{"formula": "HfMoP2", "sg": "No. 44", "case": "[001] axis strained uniaxially by -1.6%", "xc": "SCAN", "theoretical E_g [eV]": 0.00}
{"formula": "Ba2TiSnO6", "sg": "No. 123", "case": "biaxial ε_∥ = -2.25%, (110) plane", "xc": "PBE0", "theoretical E_g [eV]": 4.04}
{"formula": "Ba2Cu3O4Cl2", "sg": "I4/mmm", "case": "+2.25% shear strain between [001] and [100]", "xc": "DFT-PBE", "theoretical E_g [eV]": 0.00}
{"formula": "Ga3B2N5", "sg": "I-4m2", "case": "+4.5% shear strain between [001] and [110]", "xc": "DFT (LDA)", "theoretical E_g [eV]": 2.91}
{"formula": "Co2InSb", "sg": "No. 4", "case": "[001] axis strained uniaxially by -1.5%", "xc": "DFT-r2SCAN", "theoretical E_g [eV]": 0.00}
{"formula": "Na4AgF3Br2", "sg": "Immm", "xc": "PBE0+D4", "theoretical E_g [eV]": 3.70}
{"formula": "GaAlO3", "sg": "R32", "case": "on the lattice of InAlO3", "xc": "PBE0", "theoretical E_g [eV]": 4.53, "measured": "GaAlO3 (alloy, R-3c): band gap = 6.45 eV (film, XPS energy-loss onset)"}
{"formula": "Hg2Cd", "sg": "No. 139", "case": "constrained to the Hf2Cd lattice", "xc": "DFT-r2SCAN", "theoretical E_g [eV]": 0.00}
{"formula": "orthorhombic FeTe2", "xc": "MS2", "theoretical E_g [eV]": 0.63, "measured": "band gap = 0.92 eV (thermal gap)"}
{"formula": "Li2AuCuCd4", "sg": "No. 160", "case": "constrained to the Li2AuAgCd4 lattice", "xc": "DFT-PBEsol", "theoretical E_g [eV]": 0.00}
{"formula": "InGa3Al3Sb7", "sg": "No. 8", "xc": "HSE06@PBE", "theoretical E_g [eV]": 1.14}
{"formula": "HfSnO4", "sg": "No. 65", "xc": "GLLB-SC", "theoretical E_g [eV]": 4.88}
{"formula": "hexagonal close-packed Sn", "case": "external pressure of 3 GPa", "xc": "DFT-PBE", "theoretical E_g [eV]": 0.00, "measured": "Sn (α, Fd-3m) at ambient pressure: band gap = 0.0 eV (0 K)"}
{"formula": "ordered Hf0.5Zr0.5Se2", "case": "two-dimensional (2D) nanosheet, both in-plane lattice constants changed by +2%", "xc": "DFT-PBE", "theoretical E_g [eV]": 0.73}
{"formula": "CuZnSe2", "sg": "No. 160", "xc": "DFT-PBE", "theoretical E_g [eV]": 0.00}
{"formula": "InGaN2", "sg": "R-3m", "xc": "rev-vdW-DF2", "theoretical E_g [eV]": 0.25, "measured": "In0.5Ga0.5N (alloy, wurtzite, P63mc): band gap = 1.75 eV (film, 295 K, optical absorption)"}
{"formula": "Ga2Al2P3As", "sg": "No. 8", "case": "[001] axis strained uniaxially by +1.5%", "xc": "HSE06@PBE", "theoretical E_g [eV]": 1.84}
{"formula": "ordered Mg0.5Zn0.5O", "sg": "No. 6", "case": "+0.75% [001]/[010] shear strain", "xc": "GLLB-SC", "theoretical E_g [eV]": 3.82, "measured": "Mg0.5Zn0.5O (alloy): band gap = 4.5 eV (film, metastable solid solution)"}
{"formula": "Ba2TiNbO6", "sg": "Fm-3m", "xc": "DFT (LDA)", "theoretical E_g [eV]": 0.00}
{"formula": "ZrWSn2S8", "sg": "No. 12", "xc": "DFT-r2SCAN", "theoretical E_g [eV]": 0.00}
{"formula": "InAlPAs", "sg": "No. 160", "case": "biaxial ε_∥ = -1%, (10-10) plane", "xc": "DFT (LDA)", "theoretical E_g [eV]": 0.85}
{"formula": "defect stannite ZnGa2S4", "xc": "DFT-PBEsol", "theoretical E_g [eV]": 1.97}
{"formula": "HgSe", "sg": "P63mc", "case": "on the lattice of HgS", "xc": "DFT-PBEsol", "theoretical E_g [eV]": 0.00, "measured": "unstrained HgSe (F-43m): band gap = 0.0 eV (zero-gap material)"}
{"formula": "Zn2SnGeO6", "sg": "No. 146", "case": "biaxial ε_∥ = +3%, (10-10) plane", "xc": "HSE06@PBE", "theoretical E_g [eV]": 2.44}
{"formula": "GeZrO4", "sg": "P-4m2", "xc": "HSE06@PBE", "theoretical E_g [eV]": 2.30}
{"formula": "α-SnS", "sg": "No. 62", "xc": "DFT (LDA)", "theoretical E_g [eV]": 0.89, "measured": "band gap = 1.07 eV (orthorhombic, ceramic)"}
{"formula": "defect chalcopyrite HgAl2Se4", "sg": "No. 82", "case": "biaxial ε_∥ = -3%, (110) plane", "xc": "HSE06@PBE", "theoretical E_g [eV]": 2.22}
{"formula": "In2S3", "sg": "Cc", "xc": "HSE06@PBE", "theoretical E_g [eV]": 2.52, "measured": "In2S3 (I41/amd): band gap = 2.12 eV (powder, optical characterisation)"}
{"formula": "HfZr2Ti3N6", "sg": "No. 8", "case": "biaxial ε_∥ = -1.5%, (001) plane", "xc": "DFT-PBEsol", "theoretical E_g [eV]": 0.00}
{"formula": "Ga5AlAs6", "sg": "P3m1", "case": "on the lattice of Ga5AlP6", "xc": "HSE06@PBE", "theoretical E_g [eV]": 1.73}
{"formula": "Hf3N2O3", "sg": "No. 63", "xc": "PBE0", "theoretical E_g [eV]": 5.36}
{"formula": "CsPbBr2I", "sg": "Pmmm", "case": "on the lattice of CsPbCl2I", "xc": "HSE06@PBE", "theoretical E_g [eV]": 3.02}